DFT results

MACE-MPA-0 (machine-learned potential) gives monoclinic Ca6Se3Te2S [C2/m] a GH of 28.95 GPa, a polycrystalline Young's modulus (Hill) of 70.91 GPa, a maximum zone-centre phonon frequency ω_max of the modelled cell of 229.1 cm^-1, an alloy formation enthalpy from the R-3m parent compounds Ca2SeTe and Ca2SeS of 17.96 meV per atom, a Poisson's ratio (Hill) of 0.225 and a polycrystalline longitudinal sound velocity of 4.652 km/s.
BEEF-vdW gives V2Ru3Zn [P4/mmm] an E_f of -0.30 eV per atom.
PET-OMAD-S (machine-learned potential) gives orthorhombic Sr2Zn4AlGaGe2 [Amm2] a lowest zone-centre optic mode frequency (negative when imaginary) of 58.37 cm^-1.
DFT-PBEsol predicts that La2Ir2Zn [Immm] (on the lattice of La2Ni2Zn) has a calculated bandgap of 0.00 eV.
AM05 predicts that delafossite CuAlO2 [R-3m] (-0.8% uniaxial strain along [11-20]) has an average volume per atom of 9.9 Å³/atom. When unstrained CuAlO2 (R-3m) is measured, the volume is 10.04 Å³/atom (diffraction).
DFT-r2SCAN gives Ti2Ru [P-3m1] a density of states within about 0.2 eV of the Fermi energy of 0.620 states/eV per atom, a spin polarization near EF of 6.79 % and a highest spin moment of any atom of 1.277 μ_B.
DFT-r2SCAN predicts that hexagonal ZrGa2 [P6/mmm] has a volumetric mass density of 7.220 g/cm³, an average distance from each atom to its closest neighbor of 2.570 Å, an a-axis length of 4.088 Å, a cell parameter along the c axis of 3.666 Å and a mean Ga-site bond distance (CN = 3) of 2.360 Å.
DFT-r2SCAN predicts that orthorhombic NbW2Mo9 [Immm] (biaxial ε∥ = -0.75%, (010) plane) has a largest W–ligand distance in the first coordination shell of 2.757 Å and an out-of-plane strain ε⊥ for the (010) orientation of 0.672 %.
TM predicts that tetragonal Mg4HfAg [P4/mmm] has an E_f of 0.00 eV per atom.
DFT-PBEsol predicts that orthorhombic TiPdZn2 [Pmmn] has an E_f of -0.41 eV per atom.
DFT-r2SCAN predicts that V4GaSnC2 [P-6m2] has a density of states within about 0.2 eV of the Fermi energy of 0.609 states/eV per atom.
TASK predicts that rhombohedral LaPdGaSn [R3m] has a density of states within about 0.2 eV of the Fermi energy of 0.373 states/eV per atom and a Fermi-surface average of vF of 6.691 10⁵ m/s.